First-principles data

cadmium telluride (CdTe) in P6₄22 (under uniaxial strain of +1% in the [0001] direction) was studied in DFT-PBE, where its strain energy per atom equals 0.420 meV per atom and its uniaxial normal stress (compression negative) equals 0.407 GPa.

Mg₃CuZn₂O₆ in Cm was studied in DFT-PBEsol, where its volume per atom equals 11.8 Å³ per atom.

Within PET-MAD-S 1.6 (machine-learned potential), hexagonal zinc selenide is found to have a bulk modulus B of 60 GPa. Measurements on ZnSe (zincblende, F-43m) find a bulk modulus of 62.4 GPa.

Within DFT-PBE, Cd4S3Se in R3m (-1% biaxial strain in the (0001) plane) is found to have an out-of-plane strain ε⊥ for the (0001) orientation of 0.836 %.

Within PET-MAD-S 1.6 (machine-learned potential), HfWC₂ in P4/mmm (fixed HfTaC₂ cell) is found to have a softest optical mode frequency at q = 0 (negative if unstable) of 94.43 1/cm.

Ga₄Al₂P₃As₃ in Cm (under uniaxial strain of +1% in the [010] direction) was studied in DFT-PBE, where its lattice parameter a equals 14.72 Å, its unit-cell edge length b equals 4.008 Å, its c lattice constant equals 9.451 Å, its density ρ equals 4.030 g/cm³, its average nearest-neighbor distance equals 2.413 Å and its shortest Ga–neighbor distance in the first coordination shell equals 2.392 Å.

Ge₇Sn in P3m1 was studied in DFT-PBE, where its density ρ equals 5.125 g/cm³, its average nearest-neighbor distance equals 2.522 Å, its lattice parameter a equals 4.147 Å, its c lattice constant equals 13.65 Å and its ⟨dNN⟩ (Sn site, 4-fold coordination) equals 2.620 Å.

Au₂Ag in P6₃/mmc was studied in DFT (LDA) (remark: doubtful: it includes the strain energy of another functional's geometry), where its formation energy per atom equals 0.04 eV atom⁻¹.

Ga₂AlBN₄ in P3m1 was studied in GW (G0W0 from PBE), where its calculated smallest direct gap equals 4.430 eV.

Within HSE06@PBE, PbHg₄S₅ in Imm2 (biaxially strained by +2% in the (100) plane) is found to have a calculated smallest direct gap of 1.448 eV.

aluminum tantalate (AlTaO₄) in P-4m2 was studied in GW (G0W0 from PBE), where its calculated smallest direct gap equals 4.484 eV.

Pt3NiSi4 in Pm was studied in SevenNet-0 (machine-learned potential) (remark: without LO-TO splitting), where its top zone-centre optical mode equals 359 1/cm.

Within PET-OMat-S (machine-learned potential), NiFe in C2/m (under uniaxial strain of -1.5% in the [010] direction) is found to have a volume per atom of 11.2 Å³ per atom. Measurements on unstrained NiFe (P4/mmm) find a volume of 11.49 Å³/atom (diffraction).

Within PET-OMAD-S (machine-learned potential), CuAu-I ordered InGaAs₂ in P-4m2 (remark: without LO-TO splitting) is found to have a top zone-centre optical mode of 236 1/cm.

Within DFT-PBEsol, cubic lanthanum oxide (biaxially strained by +0.8% in the (111) plane) is found to have a volume per atom of 18.1 Å³ per atom. Experimentally, unstrained La2O3 (Ia-3) has a volume of 18.62 Å³/atom (diffraction).

Within rev-vdW-DF2, WS3 in Pm-3m is found to have a volume per atom of 25.4 Å³ per atom.

Within DFT-PBE, WC-type molybdenum monocarbide is found to have a density ρ of 8.638 g/cm³, an average nearest-neighbor distance of 2.196 Å, a lattice parameter a of 2.913 Å, a c lattice constant of 2.824 Å and a ⟨dNN⟩ (C site, 6-fold coordination) of 2.196 Å. As measured, MoC (P-6m2) has a density of 8.774 g/cm³ (WC type, 298 K, theoretical, from lattice constants) and a = 2.898, c = 2.809 Å (γ, hexagonal, possibly oxygen-stabilised).

Sr₂TiSnO₆ in I4/m (under uniaxial strain of -0.8% in the [100] direction) was studied in rigid-ion Morse (force field) (remark: doubtful: this method may have relaxed the cell to another structure than the given one), where its softest optical mode frequency at q = 0 (negative if unstable) equals 26.97 1/cm.

Within SevenNet-0 (machine-learned potential), TaGe in I-4m2 is found to have a formation energy per atom of 0.08 eV atom⁻¹.

A two-dimensional (2D) nanosheet of ReMoS₂Se₂ (both in-plane lattice constants changed by +1.5%) was studied in PET-MAD-S 1.6 (machine-learned potential), where its strain energy per atom equals 4.616 meV per atom and its average in-plane stress (tensile positive) equals 1.579 N/m.

LuYAl₂O₆ in P4/mmm (P = 8 GPa) was studied in DFT (r2SCAN), where its volume per atom equals 9.5 Å³ per atom.

Within DFT-PBEsol, wurtzite AlAs in P63mc is found to have a hole effective mass (harmonic mean over directions) of 0.284 m_0, a Hill shear modulus of 38.00 GPa, a Young's modulus E in the Hill approximation of 97.02 GPa, a c11 of 128.4 GPa and a c12 of 50.69 GPa. When AlAs (F-43m) is measured, the shear modulus is 42.4 GPa and the Young's modulus is 116 GPa.

GeSi₁₁ in C2 was studied in DFT (LDA), where its calculated smallest direct gap equals 0.543 eV.

Within PBE+U, lanthanum cobaltite (LaCoO₃) in Imma (ferromagnetic) is found to have a DOS(EF) of 0.235 states/eV per atom, a spin polarisation of the electronic states near the Fermi level of 3.52 % and a largest on-site spin moment of 3.087 μB.

Within DFT (LDA), BaTiO₂S in Pm is found to have an εs of 24.9.

Within hybrid DFT (HSE06), Sc2Ge2Te5 in P-3m1 is found to have a calculated electronic band gap of 1.02 eV.

MgZnO₂ in P-4m2 (biaxially strained by +1% in the (001) plane) was studied in PET-MAD-S 1.6 (machine-learned potential), where its strain energy per atom equals 0.711 meV per atom and its ⟨σ∥⟩ (tension positive) equals 0.926 GPa.

Within SevenNet-l3i5+D3(BJ) (machine-learned potential), Mg₄ZnO₅ in Immm is found to have a formation energy per atom of -2.55 eV atom⁻¹.

Within DFT (LDA), α-molybdenum ditelluride ((0001) plane strained biaxially by +4.5%, remaining dimensions unchanged) is found to have a softest optical mode frequency at q = 0 (negative if unstable) of 20.37 1/cm.

Within PET-OMat-S (machine-learned potential), Ge₄Si in Imma ((001) plane strained biaxially by +3%, remaining dimensions unchanged) is found to have a strain energy per atom of 17.53 meV per atom and a ⟨σ∥⟩ (tension positive) of 3.787 GPa.

Within DFT-PBEsol, CsAuO in Cmcm (remark: doubtful) is found to have a hole effective mass (harmonic mean over directions) of 0.738 m_0.

Within DFT-PBEsol, GaAlSb₂ in P3m1 is found to have a calculated electronic band gap of 0.28 eV.